Li2CaSi (F-43m) by DFT-PBEsol → ν (Hill average) 0.297, aggregate compressional wave velocity V_P 5.826 km/s, isotropic aggregate V_S 3.128 km/s, Debye temperature Θ_D from the average sound velocity 387.9 K
Zr4Rh4As3P (P-43m) by DFT-HSE06 → calculated electronic band gap 1.73 eV
Sn2PbGeSe2Te2 (Pm), +1.6% biaxial strain in the (001) plane by DFT-HSE06 → calculated electronic band gap 0.76 eV
MgCdGe2P3As (P1), +4.5% uniaxial strain along [010], other dimensions held by DFT-r2SCAN → wavenumber of the lowest-lying optical phonon at the Brillouin zone centre (negative if imaginary) 75.99 cm^-1
B2NP (P-4m2) by DFT-PBEsol → formation enthalpy -0.46 eV atom⁻¹
Ba2ZrSnO6 (I4/m) by HSE06+BSE → E_b (lowest direct exciton) 0.621 eV, n_BSE(589 nm) 2.101
M-YTaO4 (C2/c) by PET-OMAD-S (machine-learned potential) → mean atomic volume 12.1 Å3/atom; vs measured: YTaO4 (P2/c): volume 12.22 Å³/atom (diffraction)
Cs2Ag3H5 (C2/m) by r2SCAN+D4 → orientationally averaged electronic relative permittivity ε_r,∞ 5.047, mean long-wavelength refractive index 2.247
Mg2NbPb (C2/m) by DFT-r2SCAN → mean atomic volume 20.4 Å3/atom
InGaTe5 (I-4) by DFT-PBEsol (remark: doubtful) → CBM effective mass 0.17 m_0
Nb4VCrC2N4 (Cm), +3% biaxial strain in the (100) plane by DFT-PBEsol → density of states within about 0.4 eV of the Fermi energy 0.409 states/eV per atom, energy difference ΔE with respect to the unstrained lattice 37.28 meV/atom, average in-plane normal stress (+ tensile, − compressive) 19.30 GPa
Au2In2TeSe3 (C2) by DFT-r2SCAN (remark: without LO-TO splitting) → highest optical phonon frequency at Γ 223 cm^-1
CsRb2I3 (P-3m1) by PBEsol0 → calculated lowest direct band-gap energy E_dir 5.501 eV, isotropic shear modulus μ (Hill approximation) 5.14 GPa, E_Hill 13.33 GPa, elastic stiffness coefficient c11 17.43 GPa, elastic stiffness coefficient c12 5.98 GPa, elastic stiffness coefficient c13 9.14 GPa
BaWF6 (Fm-3m), -2% uniaxial strain along [001] by DFT-PBEsol → mean atomic volume 22.8 Å3/atom
MgPtGa3 (I4mm) by vdW-DF2 → density of states within about 0.2 eV of the Fermi energy 0.378 states/eV per atom
Li2BeS2 (Ibam) by r2SCAN+D3(BJ) → orientationally averaged electronic relative permittivity ε_r,∞ 4.330, mean long-wavelength refractive index 2.081